First-principles data

* Li4TaO5 [I4/m, no. 87]: DFT-r2SCAN log-log slope of magnetic moment versus volume 0.20, modulus of hydrostatic compression 84.1 GPa
* MnAl2Sb2(PO4)6 [R-3]: r2SCAN+U log-log slope of magnetic moment versus volume 0.00, modulus of hydrostatic compression 87.3 GPa
* FeNiPt4Ga2 [P4/mmm]: DFT-r2SCAN log-log slope of magnetic moment versus volume 0.73, modulus of hydrostatic compression 207 GPa
* Ba8ZnIn2 [C2/m]: DFT-r2SCAN log-log slope of magnetic moment versus volume 2.31, modulus of hydrostatic compression 13.2 GPa
* Sc3Fe4Ge2Si2 [Immm]: DFT-r2SCAN log-log slope of magnetic moment versus volume 1.08, modulus of hydrostatic compression 118 GPa
* CuZn2F8 [C2/m]: DFT-r2SCAN log-log slope of magnetic moment versus volume 0.56, modulus of hydrostatic compression 72.5 GPa
* EuPtAs [I4_1md, no. 109]: DFT-r2SCAN log-log slope of magnetic moment versus volume 0.05, modulus of hydrostatic compression 94.0 GPa
* V4MnSi3 [I4/mcm, no. 140]: DFT-r2SCAN log-log slope of magnetic moment versus volume 2.54, modulus of hydrostatic compression 187 GPa
* Nb3Se2S4 [P3m1, no. 156]: r2SCAN+rVV10 log-log slope of magnetic moment versus volume 1.36, modulus of hydrostatic compression 32.5 GPa
* CeNi [Cmcm, no. 63]: DFT-r2SCAN log-log slope of magnetic moment versus volume 2.35, modulus of hydrostatic compression 53.8 GPa [observed: bulk modulus = 22 GPa (powder, 298 K, X-ray diffraction in a diamond anvil cell)]
* CaCo(PO4)2 [C2/m, no. 12]: r2SCAN+U log-log slope of magnetic moment versus volume 1.83, modulus of hydrostatic compression 55.5 GPa
* inverse Heusler Fe2CoAl: DFT-r2SCAN log-log slope of magnetic moment versus volume 0.89, modulus of hydrostatic compression 165 GPa